DFT-PBEsol predicts that CuAu-ordered Ga₀.₅Al₀.₅As in #115 (remark: doubtful) has a low-frequency dielectric constant of 14.
DFT-PBEsol predicts that Cd2MgS3 in P3m1 (+3.6% biaxial strain in the (0001) plane) has a lattice parameter a of 4.234 Å, a unit-cell parameter c of 9.663 Å, a volumetric mass density of 3.823 g/cm³, a mean nearest-neighbour (NN) spacing of 2.507 Å, a minimum distance from Cd to its nearest neighbors of 2.538 Å and a maximum distance from Cd to its first-shell neighbors of 2.559 Å.
SevenNet-0 (machine-learned potential) gives ZrSiC₂ in #8 a volume per atom of 13 Å³/atom.
HSE06@PBE gives HgBr in I4/mmm (-1.6% uniaxial strain along [100]) a calculated smallest direct gap of 3.348 eV.
DFT-PBE gives ordered Cd₀.₅Hg₀.₅Te in #160 (remark: without LO-TO splitting) a highest phonon wavenumber at q = 0 (without LO–TO splitting) of 133 cm-1.
DFT-PBE gives Si3TiO8 in Cmmm a calculated smallest direct gap of 2.220 eV.
PET-OMat-S (machine-learned potential) predicts that In3Al2NSb4 in R3m has a formation energy per atom of 0.1 eV atom⁻¹.
DFT-PBE predicts that yttrium tantalum copper silicide (YTaCu₂Si₄) in #99 (+2.4% (110) biaxial strain) has a volume per atom of 17 Å³/atom.
r2SCAN+rVV10 gives ordered Ta₀.₅Nb₀.₅N in #164 (+2.4% (0001) biaxial strain) a near-Fermi-level density of states (DOS, window half-width ≈ 0.2 eV) of 0.207 states/eV per atom.
DFT-PBEsol gives cadmium bismuth bromide (Cd₂BiBr) in #156 a formation energy per atom of -0.2 eV atom⁻¹.
PBE+U gives cobalt chromium oxide (Co₂Cr₂O₇) in #43 a lattice parameter a of 8.616 Å, a cell length b of 20.01 Å and a unit-cell parameter c of 6.672 Å.
SevenNet-0+D3(BJ) (machine-learned potential) predicts that HfSn₃S₇Se in #6 has an arithmetic mean of the Voigt and Reuss shear moduli of 17.22 GPa, a Hill-averaged Young's modulus of 43.85 GPa and a polycrystalline Poisson's ratio ν (Hill average) of 0.273.
GLLB-SC gives beta-quartz GeO₂ (at p = 12 GPa) a calculated smallest direct gap of 6.439 eV. In experiments on GeO2 (rutile, P42/mnm) at ambient pressure, the band gap is 4.68 eV.
MEAM (force field) predicts that C14 Laves phase NbFe2 in P63/mmc has a volume per atom of 14 Å³/atom.
DFT-r2SCAN gives rubidium gold sulfide (RbAu₃S₂) in #12 (remark: doubtful) a reciprocal of the direction-averaged inverse hole effective mass of 1.514 m_0.
SevenNet-l3i5 (machine-learned potential) gives LuAlTa2O8 in P2 a volume per atom of 12 Å³/atom.
PBE+rVV10L gives tantalum nitride (TaN) in #194 a near-Fermi-level density of states (DOS, window half-width ≈ 0.2 eV) of 0.168 states/eV per atom.
mBJ gives ScGa2In3N6 in C2/m a conduction-band effective mass of 0.20 m_0.
DFT (LDA) gives TaMoSe₂Te₂ in #187 a calculated E_gap of 0.0 eV.
SevenNet-0 (machine-learned potential) gives tin oxide (SnO₂) in #136 (in the RuO₂ lattice) a frequency of the lowest Γ-point optical mode (negative values denote imaginary frequencies) of -132.6 cm-1.
PET-OMat-S (machine-learned potential) predicts that SnZn₂PSb in #99 (remark: without LO-TO splitting) has a highest phonon wavenumber at q = 0 (without LO–TO splitting) of 200 cm-1.
DFT (LDA) gives cubic perovskite RbMgF3 in Pm-3m a bulk modulus B of 89 GPa.
rev-vdW-DF2 predicts that lead zirconium bromide (PbZrBr₆) in #149 has a C33 of 19.53 GPa, a C44 of 3.29 GPa and a polycrystalline Poisson's ratio ν (Hill average) of 0.320.
DFT-PBEsol gives Cs2NaYCl6 in Fm-3m a conduction-band effective mass of 1.33 m_0.
PBE+D3 gives wurtzite SiC (-1.5% axial strain in the [11-20] direction) a volume per atom of 10 Å³/atom. In experiments on unstrained SiC (P63mc), the volume is 10.34 Å³/atom (diffraction).
DFT-PBE predicts that tin selenide (SnSe₂) in #205 has a calculated E_gap of 0.0 eV. Experiment gives SnSe2 (1T layered hexagonal (trigonal), P-3m1) a band gap of 1.0 eV (optical absorption).
PET-OMat-S (machine-learned potential) predicts that Si₃CGe₂ in #156 (+2.25% biaxial strain parallel to (0001), zero out-of-plane strain) has an energy difference ΔE with respect to the unstrained lattice of 10.85 meV per atom and an average in-plane stress (σ_xx + σ_yy)/2 (tensile > 0) of 4.117 GPa.
DFT-PBE gives the Ti-W-Al compound TiWAl₁₀ in #149 a formation energy per atom of -0.2 eV atom⁻¹.
DFT-PBEsol gives lanthanum scandium oxide (LaScO₃) in #156 (at p = 3 GPa) (remark: doubtful) a reciprocal of the direction-averaged inverse hole effective mass of 2.086 m_0.
DFT-r2SCAN gives TiCd in P4/nmm a volumetric mass density of 7.068 g/cm³, a mean nearest-neighbour (NN) spacing of 2.861 Å, a lattice parameter a of 2.887 Å, a unit-cell parameter c of 9.035 Å and a Cd-site bond length averaged over the 12 nearest neighbours of 3.048 Å. In the lab, TiCd (P4/nmm) shows a = 2.904 Å (TiCu type (B11)).
DFT-PBE predicts that Mg2Ir5CoB2 in P4/mbm has a formation energy per atom of -0.4 eV atom⁻¹.
DFT-PBE gives CdCr₂Se₄ spinel (+2% axial strain in the [111] direction) a maximum atom-resolved spin moment of 3.019 Bohr magnetons, an energy difference ΔE with respect to the unstrained lattice of 2.326 meV per atom and a longitudinal stress in uniaxial tension (+) or compression (−) of 1.691 GPa.